DFT (LDA) run on ruthenium monosilicide in P63/mmc, #194 finished: calculated band gap = 0.00 eV; vs experimental value: RuSi (P213): band gap = 0.26 eV (electrical transport)
hybrid DFT (HSE06) run on cerium fluorosulfide in P4/nmm, #129, +1.5% biaxial (001) strain at constant perpendicular cell length finished: largest spin moment on one atom = 0.976 μB
SCAN+rVV10 run on PtZrGe2 in P4/nmm, #129 finished: formation energy = -0.79 eV/atom
WC run on Na6O2ClBr in Cmmm, #65 finished: volume = 18.7 Å³/atom
DFT-PBEsol run on Ta3Ru3AgAl in Pmm2 finished: bulk modulus = 225 GPa
revTPSS run on GaAl3Ru4V4Nb4 in P-43m, #215, at the lattice parameters of Nb4Mn4Ru4Al3Ga finished: density of states within about 0.4 eV of the Fermi level = 0.454 states/eV per atom, spin polarisation near the Fermi level = 5.97 %, largest spin moment on one atom = 2.097 μB
rVV10 run on FeYC2 in P4/nmm, #129, at the lattice parameters of LuFeC2 finished: density of states within about 0.2 eV of the Fermi level = 0.508 states/eV per atom, spin polarisation near the Fermi level = -49.33 %, largest spin moment on one atom = 1.011 μB, magnetocrystalline anisotropy (positive for an easy axis) = 0.020 meV/atom, magnetocrystalline anisotropy per volume (positive for an easy axis) = 0.282 MJ/m³, orbital moment of the most magnetic element = 0.028 μB
MACE-MPA-0 (machine-learned potential) run on GaAlTe2 in I4/mcm finished: volume = 29.0 Å³/atom
hybrid DFT (HSE06) run on RbNa5As2 in Immm, +0.5% biaxial strain in the (010) plane finished: calculated band gap = 0.36 eV
MS1 run on AlIrTcTa in P-43m, #215 finished: formation energy = -0.76 eV/atom
DFT (r2SCAN) run on AlScLa2O6 in I4/m, #87 finished: onset of strong absorption (10 per μm) = 5.119 eV, reflectance at 589 nm = 13.94 %, refractive index at 589 nm = 2.192, extinction coefficient at 589 nm = 0.000, refractive index at 193 nm = 2.461, extinction coefficient at 193 nm = 0.894
DFT (r2SCAN) run on Cr4Mo2V3 in P-3m1, #164, P = 10 GPa finished: lattice constant a = 4.119 Å, lattice constant c = 7.599 Å, density = 8.220 g/cm³, mean distance to the nearest neighbour = 2.489 Å, shortest distance from Mo to its first shell of neighbours = 2.516 Å, longest distance from Mo to its first shell of neighbours = 2.906 Å
r²SCAN+rVV10 run on TiMoReS6 in P3m1, at 1 GPa finished: calculated band gap = 0.00 eV
DFT (r2SCAN) run on Sn2Cu5Pd in Pmm2, #25 finished: volume = 14.4 Å³/atom
DFT (LDA) run on CB4Cl6O in R3m, #160, P = 2 GPa finished: volume = 17.5 Å³/atom; vs experimental value: CB4Cl6O (R3m) at ambient pressure: volume = 22.69 Å³/atom (292 K, diffraction)
PET-OMAD-S+D3(BJ) (machine-learned potential) run on chlorine in C2/m, #12 finished: energy relative to the I-43m structure = -109.3 meV/atom